DFT results

| compound | symmetry | system | theory | remark | result | measured |
|---|---|---|---|---|---|---|
| cubic MgNi3N | Pm-3m | (111)-oriented surface | r2SCAN | on (111), next to Mg and Ni | energy of H2's fragments side by side in r2SCAN -1.48 eV | - |
| KSnP | P63mc | - | r²SCAN+rVV10 | - | density 3.60 g/cm³; cohesive energy 3.11 eV/atom | - |
| tetragonal CoNi2Se | P4/nmm | - | r2SCAN | - | energy of formation -0.13 eV/atom | - |
| monoclinic Rb4MgO3 | P2_1/c | - | r²SCAN+rVV10 | - | energy of formation -1.55 eV/atom | - |
| orthorhombic Pd2Pt3Al2 | Ibam | (141)-oriented surface | r2SCAN | - | work function 4.94 eV | - |
| CuBeGePN4 | I-4 | (101) surface | r2SCAN | may be polar | surface energy 1.87 J/m2 | - |
| cubic Rb2LiGdH6 | Fm-3m | - | PBEsol, at the ground state's structure | - | estimated depth of Ce³⁺'s 5d level below the conduction band 0.76 eV | - |
| rhombohedral WBSe3 | R3m | hydrogen at an interstitial site (H_i) | r²SCAN+rVV10, against HSE06's band edges | - | defect's donor level, below the conduction-band bottom 0.52 eV; defect's acceptor level, above the valence-band top 1.61 eV; defect's deepest level, from the nearer band edge 0.52 eV; formation energy of interstitial H⁺ at the valence-band top 0.87 eV | - |
| hexagonal Mn2GeC | P6_3/mmc | (10-10)-oriented surface | r2SCAN | - | work function 4.27 eV | - |
| rhombohedral Li2Pt3As | R-3m | (0001)-oriented surface | r2SCAN | on (0001), with the saddle 0.20 eV below the gas | barrier to splitting gaseous H2S in r2SCAN 0.00 eV | - |
| hexagonal Sc2NbAlC2 | P6_3/mmc | - | r2SCAN | - | density 4.33 g/cm³; energy above competing phases 30 meV/atom; cohesive energy 6.22 eV/atom; states at Fermi level 0.37 per eV per atom | - |
| hexagonal Ni3GeTe2 | P6_3/mmc | - | r²SCAN+rVV10 | - | density 7.70 g/cm³; cohesive energy 4.22 eV/atom; states at Fermi level 0.564 per eV per atom | density = 7.89 g/cm³ (hexagonal, X-ray density) |
| orthorhombic MoReB | Fmmm | dilute Cu solute | r2SCAN | - | heat of solution of Cu 1.10 eV; heat of solution of Cu at saturation 1.10 eV; change of volume by one atom of Cu -3.0 Å³; excess of the heat at saturation over that from the element 0.00 eV | - |
| tetragonal YMnGe | P4/nmm | - | r2SCAN | - | volume 20.0 Å³/atom | YMnGe (Pnma): volume = 19.69 Å³/atom (diffraction) |
| rhombohedral Ca2Cd2P2Se | R-3m | - | r2SCAN | - | bulk modulus 59 GPa | - |
| monoclinic Mg2FeTi3N6 | C2/m | - | r2SCAN | - | largest atomic moment 3.56 μB; magnetisation 0.00 T; size of the spin polarisation at Fermi level 0.00 %; lead of parallel spins over the best other order -10 meV per magnetic atom | - |